First-principles data

SevenNet-0 (machine-learned potential) predicts that Li₂MgPb [P6₃/mmc] (-2.4% biaxial strain in the (10-10) plane) has a cell volume per atom of 21.8 Å³/atom. As measured, unstrained Li2MgPb (Fm-3m) has a volume of 19.49 Å³/atom (diffraction). SevenNet-0 (machine-learned potential) gives Hf3Ti5Si8 [Pmm2] (remark: doubtful: it relaxed to a cell whose proportions differ from the given one's by over 8%) a cell volume per atom of 15.7 Å³/atom. LDA (VWN) gives γ-molybdenum monocarbide (at 12 GPa) a basal-plane resistivity scaling figure of merit (ρ0λ) of 15.06 10⁻¹⁶ Ω m² and a ρλ product along [001] of 18.30 10⁻¹⁶ Ω m². PW91 gives Mg₃ZnO₄ [Pmmm] (-3% uniaxial strain along [100], other dimensions held) a calculated Eg of 3.28 eV. MACE-MPA-0 (machine-learned potential) gives PtPd₂NiSi₄ [P4mm] (-3.6% biaxial strain in the (001) plane) an E(ε) − E(0) of 30.36 meV/atom and a mean in-plane stress σ∥ (positive = tensile) of -10.01 GPa. LDA predicts that InAlNSb [R3m] (remark: without LO-TO splitting) has a highest-frequency Γ mode without LO–TO splitting of 673 cm^-1. SevenNet-l3i5 (machine-learned potential) gives rock salt scandium nitride [Fm3̄m] (-1% biaxial strain in the (001) plane) a cell volume per atom of 11.3 Å³/atom. Experiment gives unstrained ScN (Fm-3m) a volume of 11.46 Å³/atom (diffraction). GGA-PBE predicts that Li2PNbS6 [R3] has a density of 2.439 g cm⁻³, a mean nearest-neighbour (NN) spacing of 2.182 Å, a cell parameter a of 6.326 Å, a c-axis length of 19.46 Å and a mean bond length between the P site and its 6 nearest neighbours of 2.855 Å. SCAN predicts that cubic perovskite lead metastannate [Pm3̄m] (remark: doubtful) has a harmonic average of the effective mass of holes over crystal directions of 1.422 m0. MACE-MPA-0 (machine-learned potential) gives Ag₃Cu₃Sn₂ [P6̄m2] an isotropic shear modulus μ (Hill approximation) of 22.41 GPa, a Hill-averaged Young's modulus of 61.32 GPa, a single-crystal elastic constant C11 of 97.15 GPa, a single-crystal elastic constant C12 of 62.13 GPa, a single-crystal elastic constant C13 of 65.21 GPa and a single-crystal elastic constant C33 of 127.1 GPa. MACE-MPA-0+D3(BJ) (machine-learned potential) predicts that KAuTe₅ [Ibam] (remark: doubtful: it relaxed to a cell whose proportions differ from the given one's by over 8%; without LO-TO splitting) has a highest-frequency Γ mode without LO–TO splitting of 161 cm^-1. GGA-PBE predicts that Pb₂TiVO₆ [P4/mmm] has a net spin moment of 0.10 μB/atom. r²SCAN gives In6Al2P7As [P3m1] a harmonic average of the effective mass of holes over crystal directions of 0.269 m0. GGA-PBEsol predicts that CuCrTe₂ [P4̄m2] has a N(E) within ~0.2 eV of EF of 0.487 states/eV per atom, a DOS spin polarization near EF of 99.51 % and a largest single-site spin moment (m_max) of 3.149 μ_B. MACE-MPA-0 (machine-learned potential) predicts that Fe₃Co₂Ni [P4/mmm] (+1% biaxial strain in the (100) plane, other dimensions held) has an E(ε) − E(0) of 2.915 meV/atom and a mean in-plane stress σ∥ (positive = tensile) of 3.926 GPa. revPBE gives Hg₄TeSeS₂ [Cm] an isotropic shear modulus μ (Hill approximation) of 13.34 GPa, a Hill-averaged Young's modulus of 36.24 GPa, a vt (polycrystal) of 1.369 km s⁻¹ and a ΘD (elastic) of 145.6 K.